MgZn4O5 (space group P63mc)
functional: MACE-MPA-0 (machine-learned potential)
bulk modulus: 129 GPa

GaIn2P3 (space group Cmcm)
functional: GGA-PBEsol
density: 4.744 g/cm³
mean distance to the nearest neighbour: 2.443 Å
lattice constant a: 4.279 Å
lattice constant b: 22.40 Å
lattice constant c: 5.730 Å
mean distance from the P site to its 3 nearest neighbours: 2.482 Å

CuPt-ordered GaAlAs2 (space group R3m)
functional: GGA-PBE
theoretical band gap: 0.67 eV

Pt3Zn3Sn2 (space group Pm), applied [010]–[100] shear of +3.6%
functional: GGA-PBEsol
mean distance to the nearest neighbour: 2.616 Å
shortest distance from Pt to its first shell of neighbours: 2.534 Å
longest distance from Pt to its first shell of neighbours: 3.224 Å

BaZrO2Cl2 (space group P4mm), at p = 16 GPa
functional: GGA-PBE
mean electron effective mass: 0.76 m_e

TiTaRu2 (space group P4/mmm)
functional: r²SCAN
formation energy: -0.60 eV/atom

Ta2SbAsS10 (space group Pm), at 10 GPa
functional: GGA-PBE
volume: 18.5 Å³/atom

LiMnRhO4 (space group Imma)
functional: PBE+U
largest spin moment on one atom: 3.350 μB

GaAlNSb (space group P3m1)
functional: AM05
density of states within about 0.2 eV of the Fermi level: 0.271 states/eV per atom

Ge7Si (space group Pmm2), (100)-plane biaxial strain: +3%
functional: GGA-PBEsol
energy relative to the unstrained cell: 18.67 meV/atom
mean in-plane stress, positive in tension: 4.137 GPa

In2Al3P2As3 (space group R3m)
functional: MACE-MPA-0+D3(BJ) (machine-learned potential)
formation energy: -0.32 eV/atom

Ba3MnVO7 (space group I4mm)
functional: PBE+U
largest spin moment on one atom: 3.630 μB

W2MoS9 (space group P-3m1)
functional: AM05
density of states within about 0.4 eV of the Fermi level: 0.650 states/eV per atom

BaSrHfTiO6 (space group Pmm2), -1.5% biaxial strain in the (001) plane
functional: LDA
volume: 12.6 Å³/atom

L10 MnPd, applied [100]–[001] shear of +1.8%
functional: GGA-PBE
net magnetic moment: 0.00 μB/atom

TaNb3C4 (space group Pmmm), uniaxial [001] strain of +3%, laterally clamped
functional: r²SCAN
density of states within about 0.2 eV of the Fermi level: 0.341 states/eV per atom
energy relative to the unstrained cell: 16.55 meV/atom
uniaxial stress, positive in tension: 15.33 GPa

InS, sheet, uniaxial strain of +1.5% in the sheet plane, transverse to the shortest primitive vector
functional: GGA-PBEsol
mean distance to the nearest neighbour: 2.516 Å
height between the outermost atoms: 5.132 Å
shortest distance from In to its first shell of neighbours: 2.516 Å
longest distance from In to its first shell of neighbours: 2.771 Å
transverse strain in the plane: -0.427 %

HfMo2ReS8 (space group P3m1)
functional: r²SCAN
remark: doubtful: it includes the strain energy of another functional's geometry
formation energy: -0.91 eV/atom

TaSi4C5 (space group R3m)
functional: PET-OMAD-S (machine-learned potential)
shear modulus (Hill average): 106.9 GPa
Young's modulus (Hill average): 274.0 GPa
elastic constant C11: 413.9 GPa
elastic constant C12: 101.3 GPa
elastic constant C13: 97.08 GPa
elastic constant C33: 460.7 GPa

Zr2CN (space group P4/mmm)
functional: GGA-PBE
remark: without LO-TO splitting
highest zone-center phonon frequency: 501 cm-1

cubic SrTiO3, +1% [110] uniaxial strain
functional: rigid-ion Morse (force field)
volume: 12.1 Å³/atom
observed: unstrained SrTiO3 (Pm-3m): volume = 11.91 Å³/atom (diffraction)

Fe2CoNi (space group Cmmm)
functional: EAM (force field)
bulk modulus: 141 GPa

baddeleyite-type TiO2, at p = 6 GPa
functional: LDA
remark: doubtful: it includes the strain energy of another functional's geometry
enthalpy relative to the fluorite structure: -211.6 meV/atom

PbGeHf2O6 (space group P4/mmm)
functional: SevenNet-l3i5 (machine-learned potential)
volume: 14.0 Å³/atom

Mn2AlO4 (space group Imma)
functional: PBEsol+U
net magnetic moment: 0.00 μB/atom

Fe7Ni (space group C2/m), +1% biaxial strain in the (001) plane
functional: LDA
longest distance from Ni to its first shell of neighbours: 2.422 Å
strain normal to the (001) plane: -0.587 %

MgZnO2 (space group P3m1), (11-20)-plane biaxial strain: +1%
functional: LDA
energy relative to the unstrained cell: 1.114 meV/atom
mean in-plane stress, positive in tension: 1.593 GPa

δ-NbN
functional: r²SCAN
volume: 11.0 Å³/atom
observed: volume = 10.50 Å³/atom (diffraction)

In4GaBP6 (space group Cm)
functional: rSCAN
remark: doubtful: it includes the strain energy of another functional's geometry
formation energy: -0.22 eV/atom

In2PAs (space group P-4m2), (100)-plane biaxial strain: -1%
functional: PET-OMat-S (machine-learned potential)
remark: without LO-TO splitting
highest zone-center phonon frequency: 287 cm-1

Sn3Se5S, sheet, isotropic in-plane strain of +3%
functional: GGA-PBEsol
mean distance to the nearest neighbour: 2.685 Å
height between the outermost atoms: 3.114 Å
shortest distance from Sn to its first shell of neighbours: 2.624 Å
longest distance from Sn to its first shell of neighbours: 2.747 Å

NbSe2, sheet, isotropic in-plane strain of -1.2%
functional: GGA-PBEsol
mean distance to the nearest neighbour: 2.579 Å
height between the outermost atoms: 3.374 Å
shortest distance from Nb to its first shell of neighbours: 2.579 Å
longest distance from Nb to its first shell of neighbours: 2.579 Å